According to r²SCAN+U, CrTc2O2F7 (011) in C2 (remark: may be polar) has a surface energy of 1.0 J/m2.
According to r2SCAN, Li10Rh2H7 in Pmm2 has a computed band gap of 0.0 eV.
According to r2SCAN, Co2Pt3 in P4132 has a net moment of 1.1 μB/atom.
According to r2SCAN, Ni4Pd3Cu in R-3m has a net moment of 0.5 μB/atom.
According to r2SCAN, ZrO2 in I4/m has a volume of 16 Å³/atom. Measurements on ZrO2 (P21/c) find a volume of 11.74 Å³/atom (diffraction).
According to r²SCAN+rVV10, Y2Zr2O2N2I3F in C2/m has a volume of 21 Å³/atom.
According to r2SCAN, Re3Si in R-3c has a volume of 15 Å³/atom.
According to r²SCAN+rVV10, Ga3Se4 in P-43m has a density of 4.93 g/cm³, an energy above competing phases of 141 meV/atom, a cohesive energy of 3.39 eV/atom and a states at Fermi level of 0.36 per eV per atom.
At the r²SCAN+rVV10 level, AsF5 (310) in I4/m shows a surface energy of 0.1 J/m2.
According to HSE06, CsGaTe2 in I-42d has a net moment of 0.0 μB/atom.
According to r2SCAN, Fe2P3O10Cl in C2 has a largest atomic moment of 3.82 μB, a magnetisation of 0.00 T and a lead of parallel spins over the best other order of -32 meV per magnetic atom.
At the r2SCAN level, LaV3SiBi in R-3m (remark: the magnetic order is undecided) shows a net moment of 0.2 μB/atom.
At the r2SCAN level, Ti8VCo in P4/m shows a shear modulus of 47 GPa and a Young's modulus of 124 GPa.
At the r2SCAN level, the (21-30) surface of Hf2Mn3Si in P63/mmc shows a work function of 3.9 eV.
At the r²SCAN+rVV10 level, MnTe in P4/nmm shows a shear modulus of 14 GPa and a Young's modulus of 33 GPa. When MnTe (F-43m) is measured, the Young's modulus is 34 GPa (film, nanoindentation on the).
According to diffusion Monte Carlo on cohesion (with LDA's fixed nodes, against r²SCAN), LiBeAl2Sb3 in P6_3 has a correction by diffusion Monte Carlo to the cohesive energy of -0.04 eV per atom.
According to HSE06, Cs5AgS2 in P21/c has a computed least direct gap of 2.26 eV and a computed band gap with spin-orbit coupling of 2.22 eV.
At the r²SCAN with independent particles and G0W0's gap level, LiScGeS4 in Pnma (gap: G0W0, wavelength: 589, thickness: 500) shows a spread of the onset of absorption between polarisations of 0.12 eV, an absorption coefficient at 589 nm of 0.00 per μm, a limiting solar efficiency of a film 500 nm thick of 1.1 %, an electronic permittivity by independent particles of 5.26 and a Abbe number of 17.1.
According to r2SCAN, Zn2Au2O3 in P21/c has a volume of 13 Å³/atom.
At the r2SCAN level, Ba2PtSiO6 in Fddd shows an energy of formation of -2.4 eV/atom.
At the r2SCAN level, L12 NiPt3 shows a bulk modulus of 254 GPa.
According to r2SCAN, ScMgAg in Pnma has an energy of formation of -0.2 eV/atom.
At the r2SCAN level, KCuMnS2 in I-4m2 shows an energy of formation of -1.0 eV/atom.
At the r2SCAN level, MgNb2O4 in Pnnm shows a bulk modulus of 178 GPa.
At the r2SCAN level, Y5FeNi in Cc shows a volume of 26 Å³/atom.
According to HSEsol, Ga3RhO6 in R3 has a computed band gap of 3.9 eV.
At the r2SCAN level, Ni2CoS6 in P-3 shows an energy of formation of -0.4 eV/atom.
According to r²SCAN+rVV10, TiCu4As2P2 in P3m1 has a volume of 15 Å³/atom.
According to r2SCAN, ZrCo3Ge3 in Fmmm has a net moment of 0.0 μB/atom.
At the the RPA on formation and cohesion (on r²SCAN's orbitals) level, Al2S3 in Pnma shows a cohesive energy by the RPA of 4.28 eV per atom and a formation energy by the RPA of -1.35 eV per atom. As measured, Al2S3 (P61) has a cohesive energy of 4.59 eV per atom (heats of formation) and a formation enthalpy of -724 kJ/mol (single crystal, 298 K).
According to r²SCAN+rVV10, ZrSnS4 in Pmn2_1 has a net moment of 0.0 μB/atom.
At the r2SCAN level, C15 LaPt2 shows a net moment of 0.0 μB/atom.